compound  symmetry  case  method  remark  volume [Å³/atom]  experimental value
telluronevskite (Bi3TeSe2)  #164  -  PBE+D3(BJ)  -  30.6  -
Ba3Cd2As4  #12  (100) in-plane biaxial strain of -0.5%  CHGNet 0.3.0+D3(BJ) (machine-learned potential)  -  29.0  unstrained Ba3Cd2As4 (C2/m): volume = 29.56 Å³/atom (296 K, diffraction)
ZrGeSi  C2/c  -2.4% uniaxial strain along [001]  PBEsol  -  16.7  -
Ca2BiH  #187  at p = 6 GPa  r2SCAN  -  30.3  -
BaNaAgSnSe4  #5  at p = 1 GPa  PET-OMat-S (machine-learned potential)  -  29.1  -
YScIn2N4  #8  (100) in-plane biaxial strain of -2%  r2SCAN  -  12.5  -
S  #152  -  r2SCAN  doubtful: it relaxed to a cell whose proportions differ from the given one's by over 8%  27.1  S (Fddd): volume = 26.15 Å³/atom (293 K, diffraction)
SnZnO2  #74  -  rev-vdW-DF2  -  17.3  -
Mo6CuPt  #200  -  MACE-MPA-0 (machine-learned potential)  -  15.4  -
ReBiO4  #63  under uniaxial strain of -2% in the [001] direction  LDA  -  12.9  unstrained ReBiO4 (Cmcm): volume = 13.20 Å³/atom (diffraction)
Nb6SiAs  #200  -  MACE-MPA-0 (machine-learned potential)  -  17.0  -
MgSn3O4  #99  -  rev-vdW-DF2  -  17.9  -
ZrSi2O6  #21  -  SevenNet-0 (machine-learned potential)  -  17.7  -
chalcopyrite AgInS2  #122  -  PBEsol  -  23.8  volume = 24.16 Å³/atom (diffraction)
Mg4ZnS5  C2/m  -  PBEsol  -  17.4  -
MnTaPSb  P3m1  at 2 GPa  MACE-MPA-0 (machine-learned potential)  -  16.7  -